PBE predicts that ordered PbSe0.25Te0.75 [#166] ([11-20] axis strained uniaxially by -3%) has an average volume per atom of 33.5 Å³ per atom. PET-OMAD-S (machine-learned potential) gives InAl2AsBi2 [#8] (remark: without LO-TO splitting) a top zone-centre optical mode of 322 cm⁻¹. PBEsol gives HfTiO4 [Pmc21] (+0.75% biaxial strain in the (100) plane) a static εr of 15.5. When unstrained HfTiO4 (Pbcn) is measured, the static permittivity is 33.3 (ceramic, quenched (high) form). PBEsol predicts that SnGe5Se6 [#6] ((001)-plane biaxial strain: +1%) has a cell parameter a of 4.070 Å, a lattice parameter b of 12.05 Å, a c-axis length of 5.684 Å, a density ρ of 5.695 g/cm3, a nearest-neighbor distance averaged over all atoms of 2.669 Å and a min. Se–1NN distance of 2.636 Å. PBEsol gives ordered AgTa0.5Nb0.5O3 [#5] an average electron effective mass of 0.72 mₑ. PBE predicts that Pd2Pb3 [#164] (remark: doubtful: it includes the strain energy of another functional's geometry) has a heat of formation of -0.12 eV atom⁻¹. PBE gives AgTaS3 [#161] a Debye temperature from elastic constants of 210.1 K. PBEsol predicts that Li2MgNb2O7 [#139] has a density ρ of 4.074 g/cm3, a nearest-neighbor distance averaged over all atoms of 2.011 Å, a cell parameter a of 3.900 Å, a c-axis length of 18.01 Å and an average nearest-neighbor distance at the 12-coordinate Mg site of 2.666 Å. PBE gives Fe2Ti4Ge5 [#72] a largest local magnetic moment (spin contribution) of 2.040 Bohr magnetons. AM05 gives 4H-carborundum (6 GPa) a mean clamped-ion dielectric constant of 7.129. As measured, SiC (4-layer polytype, P63mc) at ambient pressure has an electronic permittivity of 6.78 (along c, fit to measured refractive indices). PBEsol gives ordered PbSe0.5Te0.5 [#8] a ΔE relative to the C2/m configuration of -8.438 meV per atom. PBEsol predicts that ThGa2 [I41/amd] (+1.6% biaxial strain in the (001) plane, other dimensions held) has a softest optical mode frequency at q = 0 (negative if unstable) of 48.88 cm⁻¹. r2SCAN gives ordered In0.75Ga0.25Te0.5Se0.5 [#22] (remark: doubtful: the gap is so narrow that the bands may be inverted) a hole effective mass (harmonic mean over directions) of 0.350 mₑ. PBE predicts that Ca2AsVO6 [#87] has an average volume per atom of 11.1 Å³ per atom. PBE predicts that a sheet of Sr2CuO2I2 has a work function Φ of 5.90 eV. PBEsol gives TiSiO4 (titanium orthosilicate) [#82] a Hill-averaged shear modulus GH of 25.40 GPa, a Young's modulus E in the Hill approximation of 70.36 GPa, an elastic constant C11 of 140.5 GPa, an elastic constant C12 of 73.00 GPa, an elastic constant C13 of 91.58 GPa and an elastic constant C33 of 127.1 GPa. vdW-DF-cx gives PbSrTa2O6 [#123] ((110)-plane biaxial strain: +1.5%) a DOS near EF (about ±0.2 eV) of 0.369 states/eV per atom. PBE predicts that TiMo2Si6 [#21] has a DOS near EF (about ±0.2 eV) of 0.386 states/eV per atom. MACE-MPA-0 (machine-learned potential) predicts that Ti2NiAl3 [#25] has a bulk modulus K of 131 GPa. r2SCAN predicts that CdGeAs2 (cadmium germanium diarsenide) [#38] ((001)-plane biaxial strain: -2%) has a DOS near EF (about ±0.4 eV) of 0.247 states/eV per atom. BLYP predicts that cubic lead titanium oxide (starting from the Pm-3m structure) has an average volume per atom of 12.8 Å³ per atom. In the lab, PbTiO3 (P4mm) shows a volume of 12.62 Å³/atom (298 K, diffraction). SCAN predicts that NaHMn2O5 [#8] (remark: not the ground state) has a calculated energy band gap of 0.00 eV. HSE06@PBE predicts that weberite-type Y3TaO7 [#20] ([010] axis strained uniaxially by +2%) has a calculated minimum direct band gap of 5.662 eV. PBEsol predicts that MnFe2Pd4Ni5 [#25] ((001)-plane biaxial strain: +1%) has a maximum first-shell bond length around nickel of 2.683 Å and an ε⊥ (normal to the (001) plane) of -1.128 %. MACE-MPA-0 (machine-learned potential) gives ordered Hg0.25Mg0.75S0.75Se0.25 [#156] (remark: without LO-TO splitting) a top zone-centre optical mode of 362 cm⁻¹. PBE+D3 gives LaCu2 [#191] a DOS near EF (about ±0.2 eV) of 0.582 states/eV per atom and a Fermi-surface average of vF of 5.596 10⁵ m/s. PBE predicts that W3MoSe8 [Pmm2] (+3% biaxial strain in the (010) plane) has a hole effective mass (harmonic mean over directions) of 0.716 mₑ. PBE+D3(BJ) gives ordered In0.5Al0.5N [#156] (5 GPa) a calculated minimum direct band gap of 1.025 eV. Experimentally, In0.5Al0.5N (alloy, wurtzite, P63mc) has an optical gap of 2.56 eV (film, sputtered on sapphire, degenerate n-type 10^20-10^21 cm-3, Burstein-Moss shifted). r2SCAN gives LuSc2N3 [#164] a calculated energy band gap of 0.36 eV. PBE predicts that ordered Ba0.5Sr0.5F2 [#123] has an average volume per atom of 18.5 Å³ per atom. optB86b-vdW gives HfSnO4 [I41/a] (at 12 GPa) an average electron effective mass of 0.41 mₑ. HSE06@PBE predicts that LiCa4GaAs4 [#8] ([001] axis strained uniaxially by +1.6%) has a calculated energy band gap of 0.81 eV.